{"compound": "ZrMn2Fe6", "space_group": "I41/amd, no. 141", "system": "(112) face", "method": "r²SCAN", "surface energy [J/m2]": 2.1}
{"compound": "PbTiO4", "space_group": "P21/c, no. 14", "method": "r²SCAN+rVV10", "volume [Å³/atom]": 12}
{"compound": "orthorhombic Ca2Si", "space_group": "Pnma", "method": "r²SCAN", "formation energy [eV/atom]": -0.5, "experiment": "formation enthalpy = -168 kJ/mol (powder, 298 K, Knudsen effusion mass spectrometry and microbalance)"}
{"compound": "Nb3V2Te4", "space_group": "C2/m, no. 12", "system": "j: 0.48, double counting: fixed, bands: pbesol, kelvin: 600", "method": "PBEsol+DMFT at 600 K with J = 0.48 eV and a fixed double counting, paramagnetic", "paramagnet's gap by DMFT [eV]": 0.0, "mass enhancement by DMFT": 2.15, "electronic heat capacity coefficient γ by DMFT, per formula unit [mJ/(mol K²)]": 37.9, "paramagnet's largest lasting local moment along one axis by DMFT [μB]": 0.88, "largest instantaneous local moment along one axis by DMFT [μB]": 1.96}
{"compound": "Fe2Mo3O8", "space_group": "P63mc", "method": "r²SCAN+U", "net magnetic moment [μB/atom]": 0.0}
{"compound": "CsAlTe2", "space_group": "C2/c, no. 15", "method": "r²SCAN+rVV10", "net magnetic moment [μB/atom]": 0.0}
{"compound": "MnPt2B", "space_group": "Cmcm, no. 63", "method": "r²SCAN", "volume [Å³/atom]": 13}
{"compound": "CoPd5Si3", "space_group": "Amm2, no. 38", "method": "GGA-PBEsol", "shear modulus [GPa]": 41, "Young's modulus [GPa]": 114}
{"compound": "Cs4BiCu6SbF22", "space_group": "Cm, no. 8", "method": "HSE", "remark": "the magnetic order is undecided", "net magnetic moment [μB/atom]": 0.1}
{"compound": "Ge3WN4", "space_group": "P-3m1, no. 164", "method": "r²SCAN", "net magnetic moment [μB/atom]": 0.0}
{"compound": "FeRhAl2", "space_group": "Pmmn, no. 59", "method": "r²SCAN", "remark": "the magnetic order is undecided", "largest atomic moment [μB]": 2.62, "magnetisation [T]": 0.53, "size of the spin polarisation at Fermi level [%]": 14, "lead of parallel spins over the best other order [meV per magnetic atom]": 3}
{"compound": "Ti6NH", "space_group": "P-31c, no. 163", "method": "r²SCAN", "density [g/cm³]": 4.64, "energy above competing phases [meV/atom]": 39, "cohesive energy [eV/atom]": 5.02, "states at Fermi level [per eV per atom]": 0.73}